Simulation summary

Within DFT-r2SCAN, Sr2GaTaO6 [I4/m] is found to have an atomic volume of 12.3 A^3/atom. In the lab, Sr2GaTaO6 (I4/m) shows a volume of 12.27 Å³/atom (298 K, diffraction).
Within PBE+U, LaMn3V4O12 [C2/m, monoclinic] is found to have an atomic volume of 10.9 A^3/atom.
Within DFT-r2SCAN, Pd7Ga3 [C2/m] is found to have an atomic volume of 14.7 A^3/atom.
Mn(BF4)F [C2/c] was studied in r2SCAN+U, where its atomic volume equals 14.0 A^3/atom.